Computed values

1. sodium gallium germanide Na5GaGe2 (space group P21/m), (100) surface plane, slab thickness = 11.1 Å: HISS ionization energy 2.60 eV
2. Na2TlPS4 (space group I-42m), (100) surface plane, slab thickness = 3.5 Å: DFT-LDA ionization energy 5.51 eV
3. BaSn2Te3 (space group Pmc21), (110) surface, 8.2 Å film: DFT-LDA ionization energy 4.45 eV
4. tin selenide (space group I4/m), (110) surface plane, slab thickness = 12.1 Å: r²SCAN+rVV10 ionization energy 5.37 eV; vs observed: SnSe (orthorhombic (GeS-type, Pnma)): ionisation energy 4.92 eV ((100) face, XPS secondary cut-off)